1. hexagonal rubidium silver telluride RbAgTe (space group No. 187): HSE computed Eg (direct) 1.308 eV, hole effective mass (harmonic mean over directions) 0.276 mₑ
2. In2Ga5N7 (space group I-4m2): HSE03+SOC computed Eg (direct) 1.664 eV
3. TlTaF6 (space group R-3m): WC computed Eg (direct) 5.863 eV
4. monoclinic CdCu2GeTeSe3 (space group No. 8), same cell size and shape as MgCu2GeTeSe3: HSE computed Eg (direct) 0.866 eV
5. tetragonal Sn2ClF5 (space group No. 107), same cell size and shape as Pb2ClF5: SCAN0 computed Eg (direct) 6.158 eV
6. tetragonal rubidium mercury fluoride RbHgF (space group No. 129): LMBJ computed Eg (direct) 2.110 eV
7. Na2BaSiTe4 (space group I-42m), on the lattice of Na2BaSiSe4: GGA-PBEsol computed Eg (direct) 0.650 eV
8. monoclinic cesium potassium silver antimonide CsKAgSb (space group No. 11), -3.6% biaxial strain in (001), no Poisson relaxation: HSE computed Eg (direct) 1.653 eV, strain-induced change in total energy 11.76 meV atom⁻¹, ⟨σ∥⟩ (tension positive) -1.486 GPa
9. Ruddlesden-Popper barium orthostannate (space group No. 139), under +1.5% shear between [001] and [100]: HSE computed Eg (direct) 4.806 eV, strain-induced change in total energy 0.529 meV atom⁻¹, σ_shear 0.692 GPa
10. rhombohedral Cd2Mg2SeTe3 (space group No. 160): DD-RSH-CAM computed Eg (direct) 2.395 eV
11. tetragonal Hg3SSe2 (space group No. 119), same cell size and shape as Cd3SSe2: r²SCAN0 (remark: doubtful: the run may have ended in a false, metastable or unconverged electronic or spin state) computed Eg (direct) 0.195 eV
12. trigonal B2NP (space group No. 156): revM11 computed Eg (direct) 6.668 eV
13. tetragonal CuAl2AsS2 (space group No. 119), same cell size and shape as CuGa2AsS2: r²SCAN+D3(BJ)+SOC computed Eg (direct) 1.318 eV
14. tetragonal zirconium platinum gallium antimonide Zr2Pt2GaSb (space group No. 122), under 4 GPa pressure: r²SCAN computed Eg (direct) 1.251 eV
15. trigonal Ba3S2Te (space group No. 164): SOGGA11-X computed Eg (direct) 4.283 eV
16. trigonal magnesium orthosilicate (space group No. 164), +1.5% biaxial strain in (0001), no Poisson relaxation: r²SCAN computed Eg (direct) 5.446 eV [expt.: unstrained Mg2SiO4 (forsterite, Pnma): band gap = 8.8 eV (298 K, approximate value)]
17. cubic strontium yttrium selenide SrY2Se4 (space group No. 227): HSE computed Eg (direct) 3.193 eV
18. monoclinic Sr2ZnO2Br2 (space group No. 12): HSE computed Eg (direct) 5.151 eV, hole effective mass (harmonic mean over directions) 1.762 mₑ
19. rhombohedral potassium aluminum thallium iodide K2AlTlI6 (space group No. 146): SCAN computed Eg (direct) 2.492 eV
20. AlGeO3 (space group P-31m), at 10 GPa: GW (G0W0@r²SCAN) computed Eg (direct) 7.012 eV
21. monoclinic magnesium yttrium fluoride MgY2F8 (space group No. 12): HSE computed Eg (direct) 9.590 eV
22. trigonal Zn2STe (space group No. 156), under biaxial strain of -2.4% in the (11-20) plane: HISS computed Eg (direct) 1.538 eV, strain-induced change in total energy 10.23 meV atom⁻¹, ⟨σ∥⟩ (tension positive) -2.863 GPa
23. tetragonal potassium cadmium titanium oxide K2CdTiO4 (space group No. 82): QSGW computed Eg (direct) 6.632 eV
24. wurtzite cadmium selenide, uniaxially strained by +2% along [1-100], zero transverse strain: M05-2X computed Eg (direct) 3.759 eV [expt.: unstrained CdSe (hexagonal, P63mc): band gap = 1.7 eV]
25. CuGaCl4 (space group I-4): vdW-DF (remark: doubtful: it relaxed to a cell whose proportions differ from the given one's by over 8%) computed Eg (direct) 1.754 eV
26. orthorhombic Cs2KRbAu4Se4 (space group No. 44), uniaxial [100] strain of -2%: HISS computed Eg (direct) 3.154 eV
27. tetragonal silver indium gallium telluride Ag2InGaTe4 (space group No. 82), under 4 GPa pressure: GLLB-SC computed Eg (direct) 1.046 eV [expt.: AgGa0.5In0.5Te2 (alloy, I-42d): band gap = 1.14 eV (film, optical absorption)]
28. rhombohedral francium potassium iodide FrKI2 (space group No. 166): LDA computed Eg (direct) 3.256 eV
29. rhombohedral CdMg3S3Se (space group No. 160): sX-LDA computed Eg (direct) 2.759 eV
30. In2SSe2 (space group Imm2): HSE computed Eg (direct) 1.808 eV
31. Al3NPAs (space group Imm2), -1% biaxial strain in the (001) plane: LDA computed Eg (direct) 0.267 eV
32. tetragonal silver zinc tin sulfide (space group No. 82): HSE computed Eg (direct) 1.692 eV